Calculated properties

With r²SCAN, we obtain for tetragonal Ti5Mn4Co (P4/mmm, #123) (remark: doubtful) a unit-cell parameter a of 2.994 Å, a cell parameter along the c axis of 14.95 Å, a density ρ of 6.419 g/cc, a mean nearest-neighbour distance of 2.579 Å and a shortest nearest-neighbor distance of 2.563 Å. With r²SCAN, we obtain for Al-site Mn in D0c Pt3Al (1 in 8) (remark: doubtful: the cell's symmetry or starting geometry may have kept it from a lower structure) a unit-cell parameter a of 5.501 Å, a cell parameter along the c axis of 7.798 Å, a ⟨d_NN⟩ (dopant site, 12-fold coordination) of 2.769 Å and a ΔV_atom/V_atom of 0.011 %. With r²SCAN, we obtain for B19 TiAu martensite a unit-cell parameter a of 4.603 Å, a cell length b of 2.972 Å, a cell parameter along the c axis of 4.930 Å, a density ρ of 12.05 g/cc, a mean nearest-neighbour distance of 2.830 Å and an average distance between Ti and its 12 nearest neighbours of 2.883 Å. In experiments on it, a = 4.622, b = 2.914, c = 4.897 Å (orthorhombic Pmma, 5 K, neutron powder diffraction, on the paper's own axes). With r²SCAN, we obtain for O-site P (2-fold site) in orthorhombic BaO8Cl2 (Fddd, #70) (1 in 32) a unit-cell parameter a of 7.464 Å, a cell length b of 11.91 Å, a cell parameter along the c axis of 14.27 Å, a mean dopant–nearest-neighbour distance of 2.025 Å and a ΔV_atom/V_atom of 3.359 %.